First-principles data

Formula & Space group & System & Theory & Remark & Result & lab value \\
\hline
ordered Cd0.75Zn0.25S & Amm2 & neutral cadmium vacancy (site 1 of 2), calculated in a cell of 32 atoms & r2SCAN+D3(BJ) & doubtful: the moment doesn't fit the electron count, so bands are partly filled on this k-mesh & calculated width of the largest electronic gap close to E_F 1.682 eV; calculated ε(lowest unoccupied) − ε(highest occupied) 0.000 eV & - \\
Ca4Y7PbO16 (calcium yttrium lead oxide) & C2/m & widely separated impurity pair & r²SCAN & doubtful & calculated width of the largest electronic gap close to E_F 1.861 eV & - \\
ordered Mg0.25Cd0.5Hg0.25Te & I-42m & neutral cadmium self-interstitial, calculated in a cell of 40 atoms & M06 & doubtful & calculated width of the largest electronic gap close to E_F 1.170 eV & - \\
BaAgF5 (barium silver fluoride) & P-1 & - & HSE06 & - & calculated width of the largest electronic gap close to E_F 4.295 eV; calculated ε(lowest unoccupied) − ε(highest occupied) 3.621 eV & - \\
Tl2SeI4 & I4/mmm & - & r²SCAN & - & calculated width of the largest electronic gap close to E_F 1.335 eV; calculated ε(lowest unoccupied) − ε(highest occupied) 1.335 eV & - \\
sigma-Ni2P2O7 & P2_1/c & neutral oxygen vacancy (site 1 of 4), calculated in a cell of 44 atoms & sX-LDA & not the ground state & calculated width of the largest electronic gap close to E_F 6.148 eV; calculated ε(lowest unoccupied) − ε(highest occupied) 6.148 eV; total spin moment per cell 16 Bohr magnetons; maximum local spin moment 1.847 Bohr magnetons & - \\
Rb4CuSi2O7 & P-1 & - & r2SCAN+D4 & - & calculated width of the largest electronic gap close to E_F 1.553 eV; calculated ε(lowest unoccupied) − ε(highest occupied) 1.553 eV & - \\
Zn2TiO4 & P4322 & - & GW (G0W0 from r2SCAN) & - & calculated width of the largest electronic gap close to E_F 4.630 eV; calculated ε(lowest unoccupied) − ε(highest occupied) 4.630 eV & Zn2TiO4 (cubic inverse spinel, Fd-3m): optical gap 3.44 eV (direct Tauc plot, phase assigned within multiphase powder, diffuse reflectance Tauc plot) \\
tetragonal SrTiO3 & - & platinum at the titanium position, 1/8 substitution & DD-PBE0 & - & calculated width of the largest electronic gap close to E_F 3.357 eV; calculated ε(lowest unoccupied) − ε(highest occupied) 3.357 eV & undoped SrTiO3 (perovskite, I4/mcm): band gap 3.26 eV (single crystal, 3 K, optical absorption) \\
MgCd5Se4Te2 & P3m1 & - & HSE12s & - & calculated width of the largest electronic gap close to E_F 1.135 eV; calculated ε(lowest unoccupied) − ε(highest occupied) 1.135 eV & - \\
SbTe & P-3m1 & - & SCAN0 & doubtful & calculated width of the largest electronic gap close to E_F 0.426 eV; calculated ε(lowest unoccupied) − ε(highest occupied) 0.426 eV & - \\
post-perovskite MgGeO3 & Cmcm & indium at the germanium position, 25% In doping & TM & - & calculated width of the largest electronic gap close to E_F 2.285 eV; calculated ε(lowest unoccupied) − ε(highest occupied) 0.000 eV & undoped MgGeO3 (Pbca): optical gap 5.68 eV (polycrystal, 295 K, diffuse reflectance) \\